First-principles data

## rock-salt TiC (Fm-3m), +3% biaxial strain in the (111) plane
PET-OMat-S (machine-learned potential) results
lowest optical phonon at the zone centre (negative if imaginary): 422.8 cm⁻¹

## MoTe2 (Pa-3)
r2SCAN+rVV10 results
density of states within about 0.4 eV of the Fermi level: 0.282 states/eV per atom
spin polarisation near the Fermi level: -84.69 %
largest spin moment on one atom: 2.153 μB

## Rb2CsScF6 (I4/m)
LAK results
calculated smallest direct gap: 6.787 eV

## siderite (FeCO3)
SevenNet-l3i5 (machine-learned potential) results
remark: not the ground state
volume: 10.2 Å³/atom
observed: volume 9.77 Å³/atom (diffraction)

## PtNi5 (Cmmm), uniaxially strained by +2% along [001]
BLYP results
magnetic moment: 0.60 μB/atom

## Hf2V2Si3Ge (Pm), on the lattice of Ti2V2Si3Ge
r²SCAN results
calculated band gap: 0.00 eV

## SnWO5 (Cc), uniaxially strained by -2% along [010]
TPSS results
remark: doubtful
hole mass (harmonic mean over directions): 7.887 m_e

## CuPt-type PtAg
GGA-PBEsol results
formation energy: -0.05 eV/atom

## Ni4Pt2Si3 (Amm2), uniaxially strained by -0.5% along [010]
MACE-MPA-0 (machine-learned potential) results
volume: 12.6 Å³/atom

## AlW2 (Fmmm)
MACE-MPA-0 (machine-learned potential) results
shear modulus (Hill average): 83.17 GPa
Young's modulus (Hill average): 223.1 GPa
Poisson's ratio (Hill average): 0.342
longitudinal speed of sound in a polycrystal: 4.943 km/s
transverse speed of sound in a polycrystal: 2.425 km/s
elastic Debye temperature: 325.6 K

## sphalerite-type CdTe, uniaxially strained by -3% along [111]
Stillinger-Weber (force field) results
remark: without LO-TO splitting
highest zone-center phonon: 172 cm-1
observed: unstrained CdTe (F-43m): highest zone-centre phonon 141 cm⁻¹ (Raman scattering)

## Ba3Sn2TiO9 (P4/mmm), under biaxial strain of -1.6% in the (100) plane
PET-MAD-S 1.6+D3(BJ) (machine-learned potential) results
energy relative to the unstrained cell: 7.769 meV/atom
mean in-plane stress, positive in tension: -5.948 GPa

## In3Ga2AsSb4 (R3m), under biaxial strain of -2.4% in the (0001) plane, other dimensions fixed
MACE-MPA-0 (machine-learned potential) results
energy relative to the unstrained cell: 13.09 meV/atom
mean in-plane stress, positive in tension: -2.793 GPa

## K2PbClF6 (Fm-3m), under an applied pressure of 1 GPa
rev-vdW-DF2 results
volume: 20.7 Å³/atom

## LiInCl4, 2D sheet
HSE results
electron affinity: 4.17 eV

## WMoC (I-4m2), +1.6% uniaxial strain along [110]
SevenNet-l3i5 (machine-learned potential) results
volume: 12.7 Å³/atom